{"formula": "Ba2FeMoSe6", "sg": "I4/m", "case": "at 3 GPa", "xc": "PBEsol", "remark": "doubtful", "density of electronic states g(E) within roughly 0.2 eV on either side of the Fermi level [states/eV per atom]": 0.508, "DOS spin polarization near E_F [%]": -67.50, "largest atomic spin magnetic moment [μ_B]": 2.454}
{"formula": "BaSr2Nb3O9", "sg": "P4/mmm", "case": "+1.6% biaxial strain in the (110) plane", "xc": "PBE", "remark": "doubtful", "strain energy E_s [meV per atom]": 6.046}
{"formula": "TiSeTe", "sg": "P-3m1", "xc": "LDA", "density of electronic states g(E) within roughly 0.2 eV on either side of the Fermi level [states/eV per atom]": 0.553}
{"formula": "MoN", "sg": "P-62m", "case": "using the TaN cell parameters", "xc": "PW91", "density of electronic states g(E) within roughly 0.2 eV on either side of the Fermi level [states/eV per atom]": 0.993}
{"formula": "B1 MgO", "experiment": "bulk modulus = 160 GPa (NaCl-type cubic, powder, 300 K, synchrotron XRD in diamond-anvil cell)", "xc": "rVV10", "bulk modulus B [GPa]": 152}
{"formula": "NaNbS2", "sg": "P63/mmc", "xc": "PET-OMat-S (machine-learned potential)", "bulk modulus B [GPa]": 78}
{"formula": "GdYH2O4", "sg": "Pm", "xc": "MACE-MPA-0 (machine-learned potential)", "Hill-averaged shear modulus G_H [GPa]": 55.02, "Hill-averaged Young's modulus [GPa]": 141.8, "VRH Poisson's ratio": 0.289, "longitudinal wave speed c_L in a polycrystal [km s⁻¹]": 5.771, "isotropic aggregate V_S [km s⁻¹]": 3.146, "Θ_D (elastic) [K]": 460.8}
{"formula": "ordered Cd0.2Zn0.8S", "sg": "R3m", "case": "(10-10) biaxial strain, ε = +2.4%", "xc": "PBE", "orientationally averaged effective hole mass (harmonic average) [m0]": 0.561, "strain energy E_s [meV per atom]": 8.856, "mean in-plane stress σ_∥ (positive = tensile) [GPa]": 2.745}
{"formula": "ordered W0.5Mo0.5O3", "sg": "P4/n", "case": "uniaxial strain ε = +2% along [100]", "xc": "PBEsol", "average electron effective mass [m0]": 0.24}
{"formula": "LiBiCl4", "sg": "C2/m", "xc": "PBE+D3(BJ)", "density [g cm⁻³]": 3.868, "average distance from each atom to its closest neighbor [Å]": 2.629, "a-axis lattice constant [Å]": 11.96, "lattice constant b [Å]": 3.926, "cell length c [Å]": 6.639, "β angle of the conventional unit cell [deg]": 99.68}
{"formula": "SnC", "sg": "P63mc", "case": "uniaxial [1-100] strain of +3%, laterally clamped", "xc": "HSE03", "calculated minimum direct band gap [eV]": 1.331}
{"formula": "Cs2LiInI6", "sg": "P4/mmm", "xc": "PBE", "remark": "doubtful", "density of electronic states g(E) within roughly 0.2 eV on either side of the Fermi level [states/eV per atom]": 0.227}
{"formula": "CuPt-ordered In0.5Ga0.5Sb", "case": "(0001) biaxial strain, ε = -1.5%", "xc": "PBEsol", "remark": "without LO-TO splitting", "highest Γ-point phonon frequency [cm^-1]": 208}
{"formula": "ZnAl2O4", "sg": "Fd-3m", "case": "using the ZnGa2O4 cell parameters", "experiment": "unstrained ZnAl2O4 (Fd-3m): highest zone-centre phonon = 758 cm⁻¹ (single crystal, Raman)", "xc": "SevenNet-l3i5 (machine-learned potential)", "remark": "without LO-TO splitting", "highest Γ-point phonon frequency [cm^-1]": 657}
{"formula": "hexagonal WSi2", "sg": "P6222", "case": "-3% biaxial strain in the (0001) plane", "xc": "PBE", "lowest ω_opt(Γ) (< 0 if imaginary) [cm^-1]": 152.0}
{"formula": "ordered Hf0.5Ti0.5Ge", "sg": "Pmma", "case": "(001) biaxial strain, ε = +2%", "xc": "PBEsol", "a-axis lattice constant [Å]": 7.730, "lattice constant b [Å]": 3.870, "cell length c [Å]": 4.582, "density [g cm⁻³]": 9.005, "average distance from each atom to its closest neighbor [Å]": 2.735, "shortest Hf nearest-neighbour distance [Å]": 2.735}